Computed values

Calculations on tetragonal Ca₃PtO₄ [No. 139] with PBEsol yield a c33 of 170.7 GPa, a c44 of 0.80 GPa and a Voigt-Reuss-Hill Poisson ratio ν_VRH of 0.362. With DD-RSH-CAM, we obtain for tetragonal barium orthosilicate [No. 139] a calculated energy band gap of 5.9 eV. Calculations on In3NSb2 [P3m1] with PBEsol yield a calculated energy band gap of 0.0 eV. When CoSi2 (Fm-3m) is measured, the formation enthalpy is -102.9 kJ/mol. With HSE06, we obtain for tetragonal cobalt disilicide [No. 140] a formation enthalpy of -0.2 eV per atom. Calculations on orthorhombic CrNi₂ [No. 63] with r2SCAN yield a wavenumber of the lowest-lying optical phonon at the Brillouin zone centre (negative if imaginary) of 163.3 cm⁻¹. With r2SCAN, we obtain for IrRhZnAl [F-43m] a calculated energy band gap of 0.0 eV. In the lab, VAu2 (Cmcm) shows a = 8.482, b = 4.81, c = 4.684 Å (diffraction, on the paper's own axes). Calculations on VAu2 [Cmcm] with PBEsol yield a lattice constant a of 8.421 angstrom, a unit-cell edge length b of 4.779 angstrom, a c of 4.779 angstrom, a density of 15.37 g cm⁻³ and a mean nearest-neighbour distance of 2.750 angstrom. With PET-MAD-S 1.6 (machine-learned potential), we obtain for trigonal AlSnO₃ [No. 162] (remark: without LO-TO splitting) a highest optical phonon frequency at Γ of 747 cm⁻¹. With r²SCAN+D3(BJ), we obtain for rhombohedral ordered CdS₀.₂₅Se₀.₇₅ [No. 160] (biaxially strained by +2% in the (0001) plane) a calculated direct gap Eg,dir of 1.047 eV. With rVV10+SOC, we obtain for hexagonal CsY₂TlS₄ [No. 187] (in the CsY₂TlSe₄ lattice) a calculated direct gap Eg,dir of 2.261 eV. With r²SCAN+rVV10, we obtain for cubic CuIrGa₂ [No. 225] (remark: doubtful: it includes the strain energy of another functional's geometry) a formation enthalpy of -0.2 eV per atom. Calculations on rhombohedral titanium nitride bromide [No. 166] (-2% [112̄0] uniaxial strain) with r²SCAN+D3(BJ) (remark: without LO-TO splitting) yield a highest optical phonon frequency at Γ of 640 cm⁻¹. Calculations on Ta2GaC MAX phase [P63/mmc] (-2.4% biaxial strain in the (0001) plane) with r²SCAN+rVV10 yield a density of states N(E) averaged over approximately EF ± 0.2 eV of 0.323 states/eV per atom, an E_strain of 17.41 meV per atom and an average in-plane stress (tensile positive) of -8.771 GPa. Experimentally, unstrained Ga2O3 (C2/m) has a volume of 10.44 Å³/atom (273 K, diffraction). Calculations on beta-gallium(III) oxide [No. 12] (-2.4% [100] uniaxial strain) with GFN1-xTB (tight binding) yield a volume of 11 Å3/atom. Calculations on tetragonal W₄CuAl₅ [No. 123] with PBEsol (remark: without LO-TO splitting) yield a highest optical phonon frequency at Γ of 356 cm⁻¹. Calculations on Al2SSe2 [Cc] with r2SCAN yield a wavenumber of the lowest-lying optical phonon at the Brillouin zone centre (negative if imaginary) of 74.01 cm⁻¹, an average electronic part of the relative permittivity of 4.988 and a directionally averaged long-wavelength refractive index of 2.233.